LDA gives TiGe3O8 [P3m1] a computed VBM–CBM gap of 3.6 eV. HSE06@PBE predicts that NaCl-type strontium selenide has a computed VBM–CBM gap of 3.1 eV. As measured, SrSe (Fm-3m) has an optical gap of 3.73 eV (NaCl type, 300 K, absorption edge). PBEsol predicts that triclinic ordered AlSb0.5P0.1As0.4 [P1] has a computed VBM–CBM gap of 1.0 eV. HSE06 predicts that NaCl-type strontium sulfide has a computed VBM–CBM gap of 3.5 eV. When it is measured, the band gap is 4.1 eV (298 K). HSE06@PBE predicts that triclinic ordered AgAl0.5In0.5Cl4 [P-1] has a computed VBM–CBM gap of 3.4 eV. TPSS predicts that cubic perovskite sodium niobate has a computed VBM–CBM gap of 1.7 eV. In the lab, NaNbO3 (Pm-3m) shows a band gap of 3.29 eV (cubic perovskite). revPBE gives fluorite-type lutetium dihydride [Fm-3m] a computed VBM–CBM gap of 0.0 eV. Experiment gives LuH2 (Fm-3m) a band gap of 0 eV (a metal, no gap). PBEsol predicts that a (001) film of Cu3Al2 (about 8 Å thick ({210} on the underlying cubic axes)) has a computed VBM–CBM gap of 0.0 eV. HSE03 predicts that the (100) surface of marcasite-type RuAs2 [Pnnm] (13.7 Å film) (remark: doubtful: the step to a band edge, which was taken from another method's bands, may not hold here) has a computed VBM–CBM gap of 0.0 eV. Experimentally, bulk RuAs2 (Pnnm) has a band gap of 0.69 eV (powder, temperature-dependent resistivity). PBEsol predicts that a (010) slab of ordered NbAs1.5P0.5 (roughly 8 angstroms thick, using the ordered phase's crystallographic axes, outermost arsenic atoms replaced by antimony) has a computed VBM–CBM gap of 0.0 eV. PBE predicts that the (11-20) surface plane of rhombohedral ordered Si0.5Ge0.5 [R-3m] (film thickness: 5.9 Å, termination: H) has a computed VBM–CBM gap of 1.6 eV. Experiment gives Si0.5Ge0.5 (alloy, amorphous) an optical gap of 1.43 eV (film, hydrogenated a-Si,Ge:H, about 50 at.% Ge, magnetron sputtered, Tauc plot). GLLB-SC predicts that orthorhombic ordered Y2Se0.5S0.5Te2 [Imm2] has a computed VBM–CBM gap of 1.7 eV. HSE06 predicts that the (110) surface of Al3Sb2P [Cmc21] (12.5 Å film) has a computed VBM–CBM gap of 1.9 eV. PBE predicts that rhombohedral cadmium hafnate [R3c] has a computed VBM–CBM gap of 2.4 eV. PBE0@PBE gives the (11-20) surface plane of rhombohedral Bi1 Na1 Te2 [R3m] (7.9 Å thin film) a computed VBM–CBM gap of 2.2 eV. LDA gives the (11-20) surface of In2GaAlN4 [P3m1] (6.7 Å film) a computed VBM–CBM gap of 1.0 eV. HSE06@PBE predicts that a two-dimensional structure of CdI2-type hafnium diselenide (5-layer stack) has a computed VBM–CBM gap of 1.1 eV. When bulk HfSe2 (P-3m1) is measured, the band gap is 1.13 eV. HSE06@PBE predicts that the (0 1 0) surface plane of monoclinic lithium metaborate (8.7 Å thin film) has a computed VBM–CBM gap of 6.9 eV. In experiments on bulk LiBO2 (P21/c), the optical gap is 7.56 eV (vacuum-UV transmission cutoff). PBEsol gives tetragonal Rh2 Ti1 W1 [P4/mmm] a computed VBM–CBM gap of 0.0 eV. PBEsol gives the (1 1 0) surface plane of monoclinic indium monotelluride [C2/m] (12.4 Å thin film) a computed VBM–CBM gap of 0.2 eV. As measured, bulk InTe (tetragonal TlSe-type, I4/mcm) has a band gap of 0.4 eV (77 K, scanning tunnelling spectroscopy). PBE predicts that the (1 0 0) surface plane of orthorhombic Ba1 Cu1 O3 Sr1 [Pmmn] (7.4 Å thin film) has a computed VBM–CBM gap of 0.0 eV. LDA gives the (11-20) surface plane of hexagonal Mo1 N2 Zr1 [P-6m2] (8.8 Å thin film) a computed VBM–CBM gap of 0.0 eV. PBE+rVV10L gives the (11-20) surface plane of rhombohedral Ag1 Au1 [R-3m] (8.8 Å thin film) a computed VBM–CBM gap of 0.0 eV. r2SCAN gives monoclinic ordered Cd0.6Zn0.3Hg0.1Se0.2Te0.8 [C2] a computed VBM–CBM gap of 0.9 eV.